the lead copper cadmium oxide Pb2CuCdO4 in P4/mmm, No. 123 (at p = 3 GPa) was studied in r2SCAN+SOC, where its near-Fermi-level density of states (DOS, window half-width ≈ 0.2 eV) equals 0.103 states/eV per atom.
InBAsSb in Pmm2, No. 25 was studied in DFT (PBE), where its near-Fermi-level density of states (DOS, window half-width ≈ 0.2 eV) equals 0.482 states/eV per atom and its Fermi-surface average of v_F equals 6.569 10⁵ m/s.
Within PW91, ordered Sn0.5Ge0.5 in Fmmm, No. 69 is found to have a near-Fermi-level density of states (DOS, window half-width ≈ 0.2 eV) of 0.403 states/eV per atom.
B2 LaHg was studied in DFT-LDA, where its near-Fermi-level density of states (DOS, window half-width ≈ 0.2 eV) equals 1.283 states/eV per atom and its Fermi-surface average of v_F equals 3.848 10⁵ m/s.
Within DFT-LDA, the strontium phosphide SrP2 in I4/mmm, No. 139 is found to have a near-Fermi-level density of states (DOS, window half-width ≈ 0.2 eV) of 0.574 states/eV per atom and a Fermi-surface average of v_F of 6.131 10⁵ m/s.
the titanium iridium palladium silicide TiIrPd2Si4 in Pm, No. 6 (under biaxial strain of -2% in the (001) plane) was studied in r2SCAN meta-GGA, where its near-Fermi-level density of states (DOS, window half-width ≈ 0.2 eV) equals 0.255 states/eV per atom.
AuSn4 intermetallic in Ccce, No. 68 (cell parameters taken from PdSn4) was studied in DFT (PBEsol), where its near-Fermi-level density of states (DOS, window half-width ≈ 0.2 eV) equals 0.420 states/eV per atom.
W2MoSi6 in Fmmm (+0.75% uniaxial strain along [001]) was studied in DFT (PBEsol) (remark: doubtful), where its near-Fermi-level density of states (DOS, window half-width ≈ 0.2 eV) equals 0.080 states/eV per atom.
Within r2SCAN meta-GGA, the iridium silicide Ir2Si in P63/mmc, No. 194 (at p = 10 GPa) is found to have a near-Fermi-level density of states (DOS, window half-width ≈ 0.2 eV) of 0.438 states/eV per atom.
Within revPBE, Mo2Ru3 intermetallic in R-3m, No. 166 (under biaxial strain of +2% in the (10-10) plane) is found to have a near-Fermi-level density of states (DOS, window half-width ≈ 0.2 eV) of 1.227 states/eV per atom.
Hf4Sn3 in P6/mmm was studied in DFT (PBEsol), where its near-Fermi-level density of states (DOS, window half-width ≈ 0.2 eV) equals 0.570 states/eV per atom.
Ir was studied in LAK, where its near-Fermi-level density of states (DOS, window half-width ≈ 0.2 eV) equals 0.917 states/eV per atom, its Fermi-surface average of v_F equals 7.861 10⁵ m/s, its orientationally averaged unscreened plasma frequency equals 10.47 eV and its ⟨ρλ⟩ (orientational average) equals 3.838 10⁻¹⁶ Ω m². As measured, Ir (Fm-3m) has a product of resistivity and mean free path of 3.8 10⁻¹⁶ Ω m² (film, 295 K, by Fuchs' model, Fuchs-Sondheimer fit of resistivity against thickness).
Within DFT (PBEsol), FeB-type HfSi in Pnma, No. 62 (+3% shear deformation between [001] and [010]) is found to have a near-Fermi-level density of states (DOS, window half-width ≈ 0.2 eV) of 0.218 states/eV per atom, an E(ε) − E(0) of 3.982 meV atom⁻¹ and a tangential stress of 2.567 GPa.
Ge3C in P63mc, No. 186 was studied in r2SCAN meta-GGA, where its near-Fermi-level density of states (DOS, window half-width ≈ 0.2 eV) equals 0.141 states/eV per atom.
Sn4C3Ge in P3m1, No. 156 (+1.5% uniaxial deformation along [0001], cell otherwise fixed) was studied in DFT-LDA, where its near-Fermi-level density of states (DOS, window half-width ≈ 0.2 eV) equals 0.258 states/eV per atom.
Within vdW-DF-cx, alpha-Sr2VO4 in I4/mmm, No. 139 (under biaxial strain of +0.75% in the (110) plane) is found to have a near-Fermi-level density of states (DOS, window half-width ≈ 0.2 eV) of 0.316 states/eV per atom, an electron spin polarization in an energy window around E_F of 83.25 % and a max. atomic spin moment m_s of 0.754 Bohr magnetons.
Si3CGe2 in Imm2, No. 44 (under biaxial strain of +4.5% in the (001) plane) was studied in DFT (PBEsol), where its near-Fermi-level density of states (DOS, window half-width ≈ 0.2 eV) equals 0.084 states/eV per atom, its E(ε) − E(0) equals 34.94 meV atom⁻¹ and its mean in-plane stress σ_∥ (positive = tensile) equals 7.053 GPa.
Within MS2, InVP2I2 in P-6m2, No. 187 (under biaxial strain of -0.5% in the (0001) plane) is found to have a near-Fermi-level density of states (DOS, window half-width ≈ 0.2 eV) of 0.389 states/eV per atom.
Within PBE+rVV10L, W3Ag intermetallic in Cmmm, No. 65 (at p = 4.5 GPa) is found to have a near-Fermi-level density of states (DOS, window half-width ≈ 0.2 eV) of 0.612 states/eV per atom and a Fermi-surface average of v_F of 5.355 10⁵ m/s.
Within DFT (PBEsol), the iridium platinum silicide IrPtSi2 in Pmn21, No. 31 (uniaxial [100] strain of +1%) is found to have a near-Fermi-level density of states (DOS, window half-width ≈ 0.2 eV) of 0.131 states/eV per atom.
tetragonal WSi2 (+2.4% uniaxial deformation along [110], cell otherwise fixed) was studied in LDA+SOC, where its near-Fermi-level density of states (DOS, window half-width ≈ 0.2 eV) equals 0.089 states/eV per atom.
Within revPBE, Hf4ZnSn intermetallic in C2/m, No. 12 is found to have a near-Fermi-level density of states (DOS, window half-width ≈ 0.2 eV) of 0.457 states/eV per atom.
SnMoS3Se in P3m1, No. 156 was studied in DFT-LDA, where its near-Fermi-level density of states (DOS, window half-width ≈ 0.2 eV) equals 0.300 states/eV per atom.
Within AM05, NaCl-type ScP is found to have a near-Fermi-level density of states (DOS, window half-width ≈ 0.2 eV) of 0.132 states/eV per atom.
TiMo intermetallic in Cmmm, No. 65 was studied in rVV10, where its near-Fermi-level density of states (DOS, window half-width ≈ 0.2 eV) equals 1.265 states/eV per atom and its Fermi-surface average of v_F equals 4.267 10⁵ m/s.
Fe2O3 in R-3c (+0.5% uniaxial strain along [1-100]) was studied in DFT (PBE), where its near-Fermi-level density of states (DOS, window half-width ≈ 0.2 eV) equals 0.759 states/eV per atom, its electron spin polarization in an energy window around E_F equals -98.53 %, its max. atomic spin moment m_s equals 0.863 Bohr magnetons, its E(ε) − E(0) equals -0.280 meV atom⁻¹ and its uniaxial tensile stress (negative in compression) equals -0.138 GPa. As measured, unstrained Fe2O3 (α, corundum, R-3c) has an ordered moment of 5 μB (for Fe).
Within DFT (PBEsol), a sheet of FeI2 (+2% uniaxial strain along a shortest lattice vector, other dimensions held) is found to have a near-Fermi-level density of states (DOS, window half-width ≈ 0.2 eV) of 1.157 states/eV per atom, an electron spin polarization in an energy window around E_F of -98.67 %, a max. atomic spin moment m_s of 3.365 Bohr magnetons, an E(ε) − E(0) of 2.068 meV atom⁻¹ and a uniaxial membrane stress (negative in compression) of 0.715 N/m.
Within LAK, the tantalum silicide TaSi in Cmmm, No. 65 is found to have a near-Fermi-level density of states (DOS, window half-width ≈ 0.2 eV) of 0.378 states/eV per atom and a Fermi-surface average of v_F of 8.883 10⁵ m/s.
HfNbCN in R3m, No. 160 was studied in SCAN, where its near-Fermi-level density of states (DOS, window half-width ≈ 0.2 eV) equals 0.325 states/eV per atom and its Fermi-surface average of v_F equals 6.781 10⁵ m/s.
Within r2SCAN meta-GGA, Ta2Nb2CN3 in I4/mmm, No. 139 (at p = 10 GPa) is found to have a near-Fermi-level density of states (DOS, window half-width ≈ 0.2 eV) of 0.419 states/eV per atom.
Within PBE+D3(BJ), BiNbS2Se2 in P3m1, No. 156 is found to have a near-Fermi-level density of states (DOS, window half-width ≈ 0.2 eV) of 0.795 states/eV per atom.
Within AM05, the tantalum niobium molybdenum phosphide TaNbMo2P4 in Amm2, No. 38 is found to have a near-Fermi-level density of states (DOS, window half-width ≈ 0.2 eV) of 0.464 states/eV per atom.